TaNbP$_2$ (010) surface in Imm2, orthorhombic, 6.7 Å thick film; PET-MAD-S 1.6 (machine-learned potential); E$_{surf}$: 2.76 J/m²
WMoO4 in P-6m2, neutral F interstitial, 24-atom cell, from the pure elements; PBE+D3(BJ) (remark: doubtful: the cells may differ in a second way, such as a distortion that only some of them made, so their differences needn't come from the stated change); energy of formation: 1.38 eV
LiGaTe$_2$ in R3m, rhombohedral, substitutional Sn impurity at the Ga site (SnGa), 1 in every 7 substituted; MACE-MPA-0 (machine-learned potential); ΔE$_{sub}$: 0.43 eV
alpha-Ge$_3$N$_4$, neutral interstitial N (N$_\text{i}$), 28 atoms/cell; PBEsol; cell spin magnetic moment: 1 μB; largest local magnetic moment (spin contribution): 0.212 μB
Hf$_2$Ti$_2$C$_3$N in R-3m, rhombohedral, neutral Ti vacancy (VTi), 32 atoms/cell; PBEsol; average outward breathing displacement of the defect's nearest neighbours: 0.065 angstrom; displacement d$_{max}$ of the most displaced host atom: 0.070 angstrom
theta-Al2O3 in C2/m; SevenNet-0+D3(BJ) (machine-learned potential); atomic volume: 9.5 Å^3/atom [measured: volume = 9.37 Å³/atom (diffraction)]
In3GaO6 in R3, Sn substituting for In (site 3 of 3), 1 in 12; revPBE (remark: doubtful: it includes the strain energy of another functional's geometry); ΔE$_{sub}$: 0.46 eV
hcp Ru (10-10) surface in P6$_3$/mmc, hexagonal, 7.0 Å thick film; PBEsol; E$_{surf}$: 3.38 J/m²